formula & space group & system & theory & average volume per atom [Å^3/atom] & lab value \\
\hline
Li$_{3}$Sc(BO$_{3}$)$_{2}$ & C2, #5 & - & DFT (PBEsol) & 9.4 & Li3Sc(BO3)2 (P21/c): volume = 9.69 Å³/atom (293 K, diffraction) \\
CaPdCu$_{2}$Zn$_{2}$ & Amm2, #38 & - & r2SCAN meta-GGA & 16.2 & - \\
AgAsS2 & Cc & - & r2SCAN meta-GGA & 21.4 & AgAsS2 (R-3): volume = 21.44 Å³/atom (diffraction) \\
BaTl$_{2}$Sb & P4/mmm, #123 & - & DFT (PBEsol) & 31.3 & - \\
Ba$_{4}$AgPbP & P4/mmm, #123 & - & r2SCAN meta-GGA & 37.6 & - \\
RbKSn$_{4}$ & F$\bar{4}$3m, #216 & - & r2SCAN meta-GGA & 31.8 & - \\
YThZr & I4mm, #107 & - & r2SCAN meta-GGA & 29.1 & - \\
CaRu2P2 & I4/mmm & - & DFT (PBEsol) & 15.7 & - \\
Cd2PI & Pna21 & - & r2SCAN meta-GGA & 32.3 & - \\
Na$_{2}$NiP$_{2}$ & Cmcm, #63 & - & r²SCAN+rVV10 & 18.9 & - \\
Hg$_{3}$As$_{2}$O$_{2}$F$_{8}$ & P$\bar{1}$, #2 & treated as non-magnetic & r²SCAN+rVV10 & 14.6 & - \\
germanous chloride & Pnnm, #58 & - & rev-vdW-DF2 & 25.6 & - \\
Li$_{2}$AgPb & F$\bar{4}$3m, #216 & - & r2SCAN meta-GGA & 18.7 & volume = 18.61 Å³/atom (diffraction) \\
LiSi8 & P-6m2 & - & r2SCAN meta-GGA & 18.5 & - \\
Ca3IrPt2Sn3 & P-62m & - & r2SCAN meta-GGA & 21.9 & - \\
TaSeS & P6$_{3}$mc, #186 & - & DFT (PBEsol) & 19.8 & - \\
rubidium iodate & R3m, #160 & - & r2SCAN meta-GGA & 18.7 & RbIO3 (Pm-3m): volume = 18.47 Å³/atom (diffraction) \\
CuNiCo2O4 & P2/m & - & r²SCAN+U & 9.6 & - \\
LiCuZrS3 & Cm & - & r²SCAN+rVV10 & 18.3 & - \\
I-copper tungsten sulfide & I$\bar{4}$2m, #121 & - & HSE06+D3 & 20.1 & - \\
Ba$_{3}$AgCuO$_{5}$ & C2/c, #15 & - & r2SCAN meta-GGA & 17.1 & - \\
YPd$_{5}$P & P4/mmm, #123 & - & DFT (PBEsol) & 15.8 & - \\
LuCo$_{3}$O$_{6}$ & Cmcm, #63 & - & r2SCAN meta-GGA & 10.5 & - \\
Ti$_{2}$O$_{3}$(TeO$_{3}$) & P2$_{1}$, #4 & - & r²SCAN+D4 & 12.1 & - \\